Simulation summary

InGaP₂ (P3m1) ((0001) in-plane biaxial strain of -1.5%) was studied in PBEsol, where its mean atomic volume equals 22.2 Å^3/atom.
Within PBEsol, Fe₃CoPdNi₇ (Pmm2) is found to have a mean atomic volume of 11.0 Å^3/atom.
Within PBEsol, IrO2 (P42/mnm) is found to have a mean atomic volume of 10.5 Å^3/atom. Experiment gives IrO2 (P42/mnm) a volume of 10.68 Å³/atom (diffraction).
Sc₃InN₄ (Pmmm) was studied in PET-MAD-S 1.6+D3(BJ) (machine-learned potential), where its mean atomic volume equals 11.5 Å^3/atom.
Within PBEsol, PtCoFe₆ (R3̄m) is found to have a mean atomic volume of 11.8 Å^3/atom.
In₂SeS (P3̄m1) was studied in PBE+D3(BJ), where its mean atomic volume equals 27.9 Å^3/atom.
Within PET-OMAD-S+D3(BJ) (machine-learned potential), AgBiO₂ (Pmc2₁) ((001) in-plane biaxial strain of -2%) (remark: doubtful: it relaxed to a cell whose proportions differ from the given one's by over 8%) is found to have a mean atomic volume of 14.2 Å^3/atom.
Pb₂CuCdO₄ (P4/mmm) (at p = 6 GPa) was studied in LDA, where its mean atomic volume equals 14.6 Å^3/atom.